DFT results

formula  symmetry  functional  remark  result  expt.
MnGeAs₂  I4̄2d, No. 122  rVV10  in its own antiferromagnetic order  net magnetic moment μ 0.0 μ_B/atom  -
rock-salt BaS  Fm-3m  r2SCAN  -  E_form -2.4 eV per atom  formation enthalpy = -464 kJ/mol (298 K)
rock-salt YbTe  -  BEEF-vdW  -  isotropic shear modulus 25.2 GPa; isotropic Young's modulus 60.1 GPa; ν (polycrystalline) 0.191; C11 83.9 GPa; C12 6.7 GPa; C13 6.7 GPa  -
filled skutterudite Ru₄CeSb₁₂  -  r2SCAN  -  theoretical band gap 0.0 eV  optical gap = 0.05 eV (filled skutterudite, zero gap from resistivity, optical)
olivine-type MgLiPO₄  -  HSEsol  -  cell parameter a 10.068 Å; b-axis lattice constant 5.854 Å; c-axis lattice parameter 4.647 Å  a = 10.147, b = 5.909, c = 4.692 Å (diffraction, on the paper's own axes)
CeRhAs  Pnma  optB86b-vdW  -  C33 214 GPa; C44 34.2 GPa; C66 41.9 GPa  -
Nb₂Cs₃AsSe₁₁  Cc, No. 9  PBE0  -  cell parameter a 15.491 Å; b-axis lattice constant 14.332 Å; c-axis lattice parameter 10.398 Å; unit-cell angle β 96.81 degrees  -
CuBaTeF  P4/nmm, No. 129  revTPSS  -  theoretical band gap 0.9 eV  band gap = 2.3 eV (P4/nmm, 298 K, bulk)